1. cubic BaTiO3 in Pm-3m: PW91 theoretical energy band gap 1.8 eV; vs lab value: band gap = 3.41 eV (thermal gap from high-temperature equilibrium conductivity (above 600 C), conductivity minimum vs PO2)
2. Au8S in F-43m: r²SCAN+D3(BJ) (remark: doubtful: it includes the strain energy of another functional's geometry) formation energy from the elements 0.3 eV per atom
3. Rb2Cs2PI in R-3m: DFT (LDA) compression modulus 10 GPa
4. w-BN in P63mc: PET-OMAD-S (machine-learned potential) (remark: without LO-TO splitting) ω_max(Γ) 1131 1/cm; vs lab value: BN (hexagonal, AA' stacking, P63/mmc): highest zone-centre phonon = 1366 cm⁻¹ (Raman spectroscopy)
5. MnNi in Amm2, under uniaxial strain of +1% in the [010] direction: DFT-PBEsol (remark: doubtful: the average over energy may be far from the value at the Fermi level itself, and can even change the other way) average DOS within approximately ±0.4 eV of the Fermi level 1.261 states/eV per atom
6. PtNi3 in Pm-3m, using the MnNi3 cell parameters: DFT-PBEsol lowest optical phonon frequency at Γ (imaginary shown as negative) 185.2 1/cm
7. Zr5TaC4 in P3m1, at p = 1.5 GPa: PW91 theoretical energy band gap 0.0 eV
8. W4Mo3 in Fmm2: PET-OMAD-S (machine-learned potential) (remark: without LO-TO splitting) ω_max(Γ) 243 1/cm
9. LiMn8O16 in P1: PBE+U maximum local spin moment 3.910 Bohr magnetons
10. K2TaNbO6 in P4mm: DFT-PBE (remark: doubtful) me* 0.43 m₀
11. Ge7C3 in Imm2: SevenNet-l3i5 (machine-learned potential) (remark: doubtful: it relaxed to a cell whose proportions differ from the given one's by over 8%) isotropic shear modulus μ (Hill approximation) 37.01 GPa, Young's modulus (Voigt–Reuss–Hill average) 96.93 GPa, Poisson's ratio from the Hill-averaged bulk and shear moduli 0.310, empirical Vickers hardness estimate 5.588 GPa, longitudinal acoustic velocity (polycrystalline average) 4.904 km/s, aggregate shear-wave velocity VS 2.575 km/s
12. ScAl2N3 in P63mc: DFT-PBEsol D_calc 3.349 g/cm^3, average nearest-neighbor distance 1.922 Å, unit-cell parameter a 3.235 Å, unit-cell parameter c 15.42 Å, average nearest-neighbor distance at the 4-coordinate Sc site 2.037 Å
13. PtCoPd in P3m1: DFT-PBE theoretical energy band gap 0.0 eV
14. DyFe3BC2 in P63mc: DFT-PBE average volume per atom 11 Å³ per atom
15. BiAl3O6 in R3: DFT-PBE theoretical energy band gap 2.7 eV
16. alpha-caesium tin iodide in Pm-3m, uniaxial strain ∥ [001]: +1.6%, transverse dimensions constant: DFT-r2SCAN strain energy per atom 1.532 meV per atom, σ_uniaxial (tensile > 0) 0.610 GPa